First-principles data

With HSE06+D3, we obtain for TiSnS3 in Pnma a cell volume per atom of 20.1 Å^3/atom.
Calculations on a (010) slab of Ba8 F40 Rh7 Sc1 in P-1, no. 2 with r2SCAN (remark: may be polar) yield a surface energy σ of 0.61 J m⁻².
With r²SCAN+rVV10, we obtain for MgCd2Te2S in Cmc21 a shear modulus μ of 15 GPa and a Young modulus of 40 GPa.
With evGW0 from r²SCAN, we obtain for Al1 Ge1 Te3 in P-31m, no. 162 an evGW0 direct band gap of 1.82 eV.
Calculations on the (100) surface of ScCu4Sn in F-43m with r2SCAN yield a work function Φ of 3.74 eV.
Calculations on the (10-12) surface of Zr5Pb3Sn in P63/mcm with r2SCAN yield a work function Φ of 3.75 eV.
Calculations on C3 N8 O6 in P21212, no. 18 with r²SCAN+rVV10 yield a mass per unit volume of 2.01 g cm⁻³, an energy above the lowest-energy combination of other phases of 919 meV atom⁻¹ and a cohesive energy of 4.46 eV/atom.
With DD-r²SCANH with spin-orbit coupling, we obtain for CdAl4As3PSe in R3m a calculated band gap of 2.30 eV.
Calculations on Al1 N3 Sc4 in P63/mmc, no. 194 with r²SCAN+rVV10 yield a magnetization M of 0.00 μB/atom.
With r2SCAN, we obtain for N2 S1 Te2 Y4 in C2/m, no. 12 a cell volume per atom of 24.3 Å^3/atom.
Calculations on MnPt2Se6 in C2/m with r²SCAN+rVV10 yield an energy per unit area required to peel a layer from the bulk of 20.8 meV/Å^2 and an exfoliation energy without dispersion correction of 4.01 meV/Å^2.
As measured, GdFe3 (R-3m) has a formation enthalpy of -0.0964 eV per atom (at 298 K, by solution calorimetry). With r2SCAN, we obtain for PuNi3-type GdFe3 a formation energy per atom of -0.01 eV/atom.
With r²SCAN+rVV10, we obtain for Ge1 Li2 O3 in Cmc21, no. 36 a shear modulus μ of 45 GPa and a Young modulus of 113 GPa.
Calculations on In1 Sb1 Se1 in Pnma, no. 62 with r2SCAN yield a calculated minimum vertical gap between the valence and conduction bands of 1.30 eV.
Calculations on a neutral Cr vacancy in CrP3O9 in P-6c2 (Cr-rich) with r²SCAN+U yield an energy of formation of 12.67 eV.
With r²SCAN+rVV10, we obtain for a (001) slab of Sr-åkermanite (Sr2MgSi2O7) (atoms: as cut) an ionisation energy I at the semilocal level of 1.44 eV and an EA (semi-local DFT) of -3.77 eV.
Calculations on a (10-1) slab of monoclinic Nb6C5 with r2SCAN yield a surface energy σ of 1.98 J m⁻².
With r²SCAN+U, we obtain for Ir8 La16 Ni7 O48 Y1 in P-1, no. 2 a cell volume per atom of 12.6 Å^3/atom.
Calculations on ZrNiSb in F-43m with r2SCAN yield a formation energy per atom of -0.69 eV/atom.
Calculations on Ge1 Te4 Zr1 in Cmc21, no. 36 with r²SCAN+D4 yield an energy per unit area required to peel a layer from the bulk of 18.2 meV/Å^2 and an exfoliation energy without dispersion correction of 6.56 meV/Å^2.
With HSE06 with spin-orbit coupling, we obtain for Cu2 Hg1 S2 Si1 Te2 in C2, no. 5 a calculated band gap of 0.95 eV.
With r2SCAN, we obtain for Ba3ScN3 in P63/m a magnetization M of 0.00 μB/atom.
With r2SCAN, we obtain for a (114) slab of Cu1 Pt3 Zn4 in I4/mmm, no. 139 a work function Φ of 4.92 eV.
With r2SCAN, we obtain for Nb1 Si2 in Cmcm, no. 63 a magnetization M of 0.00 μB/atom.
Calculations on Ga3 Ir1 Ti2 in P63/mmc, no. 194 with r2SCAN yield a mass per unit volume of 9.04 g cm⁻³, an energy above the lowest-energy combination of other phases of 77 meV atom⁻¹, a cohesive energy of 4.77 eV/atom and an electronic DOS g(E_F) of 0.43 per eV per atom.
With r2SCAN, we obtain for PrNi5B2 in Immm a formation energy per atom of -0.35 eV/atom.
With r2SCAN, we obtain for Ba2 P2 Zn1 in Ibam, no. 72 a formation energy per atom of -1.11 eV/atom.
Experiment gives ZnO (P63mc) a density of 5.61 g/cm³ (zincite) and a cohesive energy of 174 kcal/mol. With r2SCAN, we obtain for wurtzite ZnO in P63mc a mass per unit volume of 5.70 g cm⁻³ and a cohesive energy of 3.77 eV/atom.
With r2SCAN, we obtain for pseudobrookite Ga2TiO5 a cell volume per atom of 11.1 Å^3/atom.
With r²SCANh, we obtain for La11CuIn8Ga12O48 in P1 a magnetization M of 0.00 μB/atom.
Calculations on As1 In3 O7 in C2221, no. 20 with r2SCAN yield a mass per unit volume of 7.06 g cm⁻³, an energy above the lowest-energy combination of other phases of 25 meV atom⁻¹ and a cohesive energy of 4.41 eV/atom.
Calculations on Cu1 O8 P2 Sr2 in C2/m, no. 12 with r2SCAN yield a bulk modulus B of 74 GPa.